With HSE06 hybrid DFT, we obtain for BiTe in P63/mmc (remark: doubtful: it includes the strain energy of another functional's geometry) a formation enthalpy of 0.17 eV per atom. As measured, BiTe (P-3m1) has a formation enthalpy of -34 kJ/mol (298 K, EMF of concentration cells).
Calculations on C2Hf3N3W2 in R3m with MACE-MPA-0 (machine-learned potential) yield a formation enthalpy of -0.99 eV per atom.
With r2SCAN+rVV10, we obtain for TaPd3 in Pmmn a formation enthalpy of -0.49 eV per atom. Experimentally, TaPd3 (I4/mmm) has a formation enthalpy of -144.4 kJ/mol (direct synthesis calorimetry at 1473 K).
Calculations on Se8TaZr3 in P-3m1 with MS-B86bl (remark: doubtful: it includes the strain energy of another functional's geometry) yield a formation enthalpy of -1.15 eV per atom.
With DFT-LDA, we obtain for Ti3Ga7 in C2/m (remark: doubtful: it includes the strain energy of another functional's geometry) a formation enthalpy of -0.48 eV per atom.
Calculations on As3MoNb in C2/m with GAM (remark: doubtful: it includes the strain energy of another functional's geometry) yield a formation enthalpy of 0.05 eV per atom.
With RPA@r2SCAN, we obtain for AsCo2MgP in I4mm (remark: doubtful: it includes the strain energy of another functional's geometry) a formation enthalpy of -0.35 eV per atom.
With DFT-LDA, we obtain for NiTaTi2 in Ama2 (remark: doubtful: it includes the strain energy of another functional's geometry) a formation enthalpy of -0.19 eV per atom.
Calculations on Sr2FeO3H in Immm with DFT (PBEsol) (remark: doubtful) yield a formation enthalpy of -1.99 eV per atom.
With rMS-RPBEl, we obtain for AsCaCu in P63/mmc a formation enthalpy of -0.80 eV per atom.
With DFT (PBEsol), we obtain for Cu3Ni2Ru in Pm a formation enthalpy of 0.10 eV per atom.
Calculations on Ta2PdPtGe2 in Pmc21 with MACE-MPA-0 (machine-learned potential) yield a formation enthalpy of -0.43 eV per atom.
With MS2, we obtain for GaO2SbSe in P4mm a formation enthalpy of -1.20 eV per atom.
With DFT-LDA, we obtain for ordered In0.625Ga0.25Al0.125N in P3m1 (remark: doubtful: it includes the strain energy of another functional's geometry) a formation enthalpy of -0.62 eV per atom.
With r2SCAN+rVV10, we obtain for W3MoSe6Te2 in Pmm2 (remark: doubtful: it includes the strain energy of another functional's geometry) a formation enthalpy of -0.50 eV per atom.
With PET-MAD-S 1.6 (machine-learned potential), we obtain for Li2AgTaSe2S2 in Fmm2 a formation enthalpy of -1.02 eV per atom.
With r2SCAN meta-GGA, we obtain for Pb5S6Sn in C2/m a formation enthalpy of -0.63 eV per atom.
Calculations on C3Cu2S3 in P-1 with DFT-LDA (remark: doubtful: it includes the strain energy of another functional's geometry) yield a formation enthalpy of 0.07 eV per atom.
Calculations on MoNbTa2W6 in Amm2 with DFT (PBEsol) yield a formation enthalpy of -0.07 eV per atom.
With PBEsol+D3(BJ), we obtain for Cl3K in R-3m a formation enthalpy of -1.15 eV per atom.
With DFT (PBEsol), we obtain for FeO4Ru in Imm2 a formation enthalpy of -1.22 eV per atom.
Calculations on Au6CuPd in I4/mmm with PET-OMat-S (machine-learned potential) yield a formation enthalpy of -0.06 eV per atom.
Calculations on In5SbSe9 in P31m with r2SCAN+D4 (remark: doubtful: it includes the strain energy of another functional's geometry) yield a formation enthalpy of -0.62 eV per atom.
With HSE06 hybrid DFT, we obtain for Ga2InNi6 in C2/m (remark: doubtful: it includes the strain energy of another functional's geometry) a formation enthalpy of -0.15 eV per atom.